When zinc-blende BP in F-43m, No. 216 is calculated with r2SCAN meta-GGA, the formation energy is -0.48 eV per atom. Measurements on it find a formation enthalpy of -27.6 kcal/mol (cubic, 298 K). We ran r2SCAN meta-GGA on Sr<sub>2</sub>VWO<sub>6</sub> (strontium vanadium tungsten oxide) in Fm-3m, No. 225 and found that its formation energy is -2.92 eV per atom. We ran r2SCAN meta-GGA on intermetallic Li<sub>2</sub>CaAg<sub>4</sub> in I4/mmm, No. 139 and found that its formation energy is -0.21 eV per atom. We ran HSE06 hybrid DFT on BCuSe<sub>2</sub> in Pna2<sub>1</sub>, No. 33 and found that its formation energy is -0.24 eV per atom. We ran r2SCAN+rVV10 on (NH4)2K10NaZn6RhF28 in P1 and found that its formation energy is -2.42 eV per atom. We ran HSE06 hybrid DFT on CeHf2GeO8 in I-42m and found that its formation energy is -3.07 eV per atom. When Ba6IrSb in R3 is calculated with r2SCAN meta-GGA, the formation energy is -0.44 eV per atom. When IrGe (iridium germanide) in Pnma, No. 62 is calculated with r2SCAN meta-GGA, the formation energy is -0.34 eV per atom. Experiment gives it a formation enthalpy of -66.2 kJ/mol (by direct synthesis calorimetry). We ran r2SCAN+rVV10 on alpha-LaS<sub>2</sub> and found that its formation energy is -2.18 eV per atom. In experiments on LaS2 (phase not stated), the formation enthalpy is -156.7 kcal/mol (298 K). We ran r2SCANh on ScGaO<sub>3</sub> (scandium gallium oxide) in R-3, No. 148 and found that its formation energy is -2.95 eV per atom. When AgNiCoO<sub>4</sub> (silver nickel cobalt oxide) in P2/c, No. 13 is calculated with r2SCAN meta-GGA, the formation energy is -0.97 eV per atom. We ran r2SCAN meta-GGA on Cu<sub>3</sub>As (copper arsenide) in Pmmn, No. 59 and found that its formation energy is 0.06 eV per atom. As measured, Cu3As (phase not stated) has a formation enthalpy of -11.7 kJ/mol (298 K). We ran r2SCAN+rVV10 on BCdLiSe<sub>3</sub> in Cc, No. 9 and found that its formation energy is -0.64 eV per atom. We ran r2SCAN meta-GGA on NaLa3O4 in Pm-3m and found that its formation energy is -2.91 eV per atom. When Sr4PtSb2 in I-42d is calculated with r2SCAN meta-GGA, the formation energy is -1.10 eV per atom. When stannite Cu2ZnGeSe4 in I-42m is calculated with r2SCAN meta-GGA, the formation energy is -0.43 eV per atom.